{"formula": "tetragonal Sc₂AsPO₈", "sg": "I-4m2", "xc": "PBEsol", "mean electronic relative permittivity": 4.022, "long-wavelength refractive index (mean over directions)": 2.006, "birefringence (extraordinary less ordinary index)": 0.157}
{"formula": "cubic Cu₄OSe", "sg": "P-43m", "xc": "PBE", "remark": "doubtful", "mean electronic relative permittivity": 8.968, "long-wavelength refractive index (mean over directions)": 2.995}
{"formula": "monoclinic Mg₃ZnCd₂Te₆ (magnesium zinc cadmium telluride)", "sg": "Cm", "xc": "PBEsol", "mean electronic relative permittivity": 7.149, "long-wavelength refractive index (mean over directions)": 2.674}
{"formula": "orthorhombic KNaTaNbO₆", "sg": "Pmmm", "xc": "PBEsol", "mean electronic relative permittivity": 5.846, "long-wavelength refractive index (mean over directions)": 2.418}
{"formula": "SiGeC2", "sg": "P31m", "xc": "PBEsol", "remark": "doubtful", "mean electronic relative permittivity": 9.549, "long-wavelength refractive index (mean over directions)": 3.090}
{"formula": "zinc-blende BeTe", "xc": "PW91", "mean electronic relative permittivity": 7.447, "long-wavelength refractive index (mean over directions)": 2.729, "birefringence (extraordinary less ordinary index)": 0.000, "experiment": "electronic permittivity = 6.9, refractive index = 2.65 (at 589 nm)"}
{"formula": "orthorhombic BaCaZnN₂ (barium calcium zinc nitride)", "sg": "Cmcm", "xc": "PBE", "remark": "doubtful", "mean electronic relative permittivity": 6.819, "long-wavelength refractive index (mean over directions)": 2.611}
{"formula": "alpha-quartz GeO2", "sg": "P3221", "xc": "PBEsol", "mean electronic relative permittivity": 3.176, "long-wavelength refractive index (mean over directions)": 1.782, "birefringence (extraordinary less ordinary index)": 0.033, "experiment": "refractive index = 1.735 (quartz), size of the birefringence = 0.04 (hexagonal); GeO2 (P42/mnm): electronic permittivity = 4.4 (along c)"}
{"formula": "CsK3Br4", "sg": "Im-3m", "xc": "PBE", "mean electronic relative permittivity": 2.845, "long-wavelength refractive index (mean over directions)": 1.687, "birefringence (extraordinary less ordinary index)": 0.000}
{"formula": "trigonal KRbAl₂Ge₂O₈", "sg": "P3", "xc": "PBE", "mean electronic relative permittivity": 2.629, "long-wavelength refractive index (mean over directions)": 1.621, "birefringence (extraordinary less ordinary index)": -0.012}
{"formula": "monoclinic ordered Mg₀.₂₅Zn₀.₇₅O", "sg": "Pm", "xc": "PBEsol", "remark": "doubtful", "mean electronic relative permittivity": 4.378, "long-wavelength refractive index (mean over directions)": 2.092}
{"formula": "monoclinic Al₆P₂As₃Sb", "sg": "Cm", "xc": "PBEsol", "mean electronic relative permittivity": 9.657, "long-wavelength refractive index (mean over directions)": 3.108}